First-principles data

With HSE06, we obtain for ScNbO4 [C2/c] a computed Eg of 4.99 eV. In the lab, ScNbO4 (monoclinic wolframite-type, P2/c) shows a band gap of 4.8 eV (powder, UV-vis diffuse reflectance).

Calculations on the (110) surface of Ir3Co4Pt [P4mm] (3.7 Å film) with HSE06 yield a computed Eg of 0.00 eV.

With HSE06, we obtain for the (11-20) face of rhombohedral Zr₂TiVC₄ [R3m] (7.9 Å film) a computed Eg of 0.00 eV.

Calculations on the (100) face of orthorhombic In₂AlN₂As [Imm2] (9.2 Å film) with HSE06 yield a computed Eg of 1.30 eV.

With HSE06, we obtain for the (010) face of monoclinic CoTi₂S₄ [C2/m] (6.6 Å film) a computed Eg of 0.00 eV.

Calculations on a slab cut parallel to the (100) plane of CaMg₂Cu₄ (about 8 Å thick (on the ordered crystal's own axes), with Ni for the outermost Cu) with optB88-vdW yield a computed Eg of 0.00 eV.

With HSEsol, we obtain for orthorhombic CoCuAl₂ [Cmme] a computed Eg of 0.00 eV.

With HSE06, we obtain for a (100) film of HfPd2Cu (about 8 Å thick ({110} on the underlying tetragonal axes), with Ni for the outermost Cu) a computed Eg of 0.00 eV.

Calculations on the (100) face of monoclinic CuIrS₂ [C2/m] (11.7 Å film) with HLE16 yield a computed Eg of 0.94 eV.

Calculations on tetragonal PdTl₂Br₂Cl₄ [I4/mmm] with r2SCAN yield a computed Eg of 0.75 eV.

Calculations on the (11-20) face of hexagonal Mg₃Pd [P6₃/mmc] (11.5 Å film) with SCAN+rVV10 yield a computed Eg of 0.00 eV.

Calculations on the (10-10) surface of Hf4CN3 [P-3m1] (10.9 Å film) with HSE06 yield a computed Eg of 0.00 eV.